Calculated properties

## Mn2O3 (manganese sesquioxide) [Iba2]
r2SCAN+rVV10 results
volume: 10.3 Å³/atom
experimental value: Mn2O3 (Ia-3): volume 10.45 Å³/atom (diffraction)

## Ba2PrNbO6 [P2_1/c]
GW (G0W0 from r2SCAN) results
remark: 4f levels left out
calculated band gap: 4.97 eV

## LiZn4N3 [Imm2]
r2SCAN results
volume: 11.0 Å³/atom

## K2TlInTe4 [I-4]
HSE06 results
volume: 42.5 Å³/atom

## B1 scandium arsenide, ion: Sc, by: vacancy, directions: 1
r2SCAN (on a learned potential's structures, which DFT didn't relax again where its forces were small, with any size correction from that potential's own relaxations) results
migration barrier for Sc by vacancies along the easiest path: 2.73 eV

## Ba2TaMoO6 [P4/mmm]
r2SCAN results
density: 7.87 g/cm³
energy above competing phases: 54 meV/atom
cohesive energy: 6.40 eV/atom
states at Fermi level: 0.14 per eV per atom

## RbCoBr3 [P6_3/mmc]
r2SCAN+rVV10 results
net moment: 0.00 μB/atom

## NaMnIO6 [P312]
r2SCAN+U results
density: 4.46 g/cm³
energy above competing phases: -39 meV/atom

## KMnO2 [C2/m]
r2SCAN+U+rVV10 results
largest atomic moment: 3.33 μB
magnetisation: 0.00 T
lead of parallel spins over the best other order: -43.2 meV per magnetic atom

## CaZr(BO3)2 [R-3]
r2SCAN+U results
volume: 11.3 Å³/atom

## Li3LaAs2 [C2/m], no spin
PBE results
volume: 19.5 Å³/atom

## Cs4CuO3 [Cmcm]
r2SCAN results
remark: the magnetic order is undecided
largest atomic moment: 0.44 μB
magnetisation: 0.03 T
size of the spin polarisation at Fermi level: 32 %
lead of parallel spins over the best other order: 0.0 meV per magnetic atom

## CsLuF4 [C222_1]
r2SCAN results
energy of formation: -3.90 eV/atom

## LaEuSi4 [I-4m2]
r2SCAN results
shear modulus: 45.8 GPa
Young's modulus: 114 GPa

## Mn3Ga4Si3N10 [C2]
r2SCAN results
volume: 10.9 Å³/atom

## CaRe2Ru2B4 [P-4]
PBE results
density: 9.55 g/cm³
energy above competing phases: 44 meV/atom
cohesive energy: 6.53 eV/atom
states at Fermi level: 0.38 per eV per atom

## Ti3O [P6_222]
r2SCAN results
density: 4.87 g/cm³
energy above competing phases: 38 meV/atom
cohesive energy: 5.72 eV/atom
states at Fermi level: 0.70 per eV per atom

## RbAuSe3 [C2/c]
HSE06 results
calculated least direct gap: 1.20 eV

## Ca3B2O4F4 [C2]
r2SCAN+rVV10 results
density: 2.97 g/cm³
energy above competing phases: 38 meV/atom
cohesive energy: 6.17 eV/atom

## LaNiSn [P2_13]
r2SCAN results
energy of formation: -0.61 eV/atom

## Cs2SrF4 [Cmce]
PBEsol results
calculated least direct gap: 5.86 eV

## CsEuBr2Cl [Pnma]
r2SCAN+rVV10 results
net moment: 1.40 μB/atom

## hexagonal LaCl3 [P63/m]
r2SCAN0 results
calculated least direct gap: 6.86 eV
density: 3.79 g/cm³
energy above competing phases: -470 meV/atom
experimental value: band gap 7.0 eV, density 3.86 g/cm³ (single crystal)

## CsCuSe [Cmcm]
r2SCAN results
net moment: 0.00 μB/atom

## Ti4WSi3 [P-6c2], NM calculation
PBE results
volume: 15.4 Å³/atom

## Rb2K4SbP [R-3m]
r2SCAN results
electronic permittivity by r2SCAN: 5.60

## sulvanite Cu3VS4
PBE results
energy of formation: -0.62 eV/atom

## PbPdF6 [R-3]
HSE06 results
calculated band gap: 2.74 eV

## Cs2PtO3 [Immm]
r2SCAN results
density: 6.41 g/cm³
energy above competing phases: 74 meV/atom
cohesive energy: 3.69 eV/atom
states at Fermi level: 0.47 per eV per atom

## RbMgBi [P4/nmm]
r2SCAN+rVV10 results
bulk modulus: 22 GPa

## La3Cu3Sb4 [I-43d]
PBE results
density: 7.47 g/cm³
energy above competing phases: -37 meV/atom
cohesive energy: 4.24 eV/atom

## CsNiBr3 (cesium nickel bromide) [P6_3/mmc]
r2SCAN results
calculated least direct gap: 2.17 eV